{"formula": "PdGeO₄", "sg": "I4₁md", "xc": "r2SCAN", "V/N [A^3/atom]": 10.0}
{"formula": "Ag2Zn2SiO5", "sg": "Ibam", "xc": "r2SCAN", "V/N [A^3/atom]": 13.1}
{"formula": "HfGa", "sg": "P4/mmm", "case": "no spin", "xc": "r2SCAN", "V/N [A^3/atom]": 18.1, "experiment": "HfGa (Pbcm): volume = 18.35 Å³/atom (diffraction)"}
{"formula": "Ta₂VO₇", "sg": "C2", "xc": "r²SCAN+U+rVV10", "V/N [A^3/atom]": 13.1}
{"formula": "Gd₅Ru₂O₁₂", "sg": "C2/m", "xc": "r2SCAN", "V/N [A^3/atom]": 13.6}
{"formula": "Ti₂VTeSe₄", "sg": "P-1", "xc": "r²SCAN+rVV10", "V/N [A^3/atom]": 21.6}
{"formula": "Nb₂Mo₂Mn₈InAlSn₂", "sg": "P4/mmm", "xc": "r2SCAN", "V/N [A^3/atom]": 16.0}
{"formula": "CuBe₂GaS₄", "sg": "I-4", "xc": "r2SCAN", "V/N [A^3/atom]": 16.3}